DFT results

[rVV10] AlBN2 (Pm), +1% uniaxial strain along [100]: atomic volume = 9.9 A^3/atom
[SevenNet-0 (machine-learned potential)] GaLiNa2F6 (Fm-3m, No. 225): atomic volume = 12.0 A^3/atom
[WC] AuRbO2 (Cmcm, No. 63): atomic volume = 22.0 A^3/atom [measured: volume 20.89 Å³/atom (diffraction)]
[PBEsol] Ag4SrSb2 (R-3m, No. 166), +3% uniaxial deformation along [11-20]: atomic volume = 22.6 A^3/atom [measured: unstrained Ag4SrSb2 (R-3m): volume 23.19 Å³/atom (295 K, diffraction)]
[LDA] Mo2SrBaO8 (Pm, No. 6), (100) in-plane biaxial strain of +1.6%: atomic volume = 15.2 A^3/atom
[PBEsol] Al2RuTi (F-43m, No. 216), pressure: 12 GPa: atomic volume = 13.3 A^3/atom
[r²SCAN] AuYCaTe3 (Cmcm, No. 63): atomic volume = 29.5 A^3/atom
[r²SCAN] BiK2CsF6 (R3, No. 146): atomic volume = 21.2 A^3/atom
[MACE-MPA-0 (machine-learned potential)] FeCaS2O8 (C2/m, No. 12): atomic volume = 13.4 A^3/atom
[HSE06] Cu4PdAs (F-43m, No. 216): atomic volume = 13.5 A^3/atom
[TM] Rh2Al3 (P-3m1, No. 164): atomic volume = 15.2 A^3/atom
[N12] Al3GaAsSb3 (Amm2, No. 38): atomic volume = 27.1 A^3/atom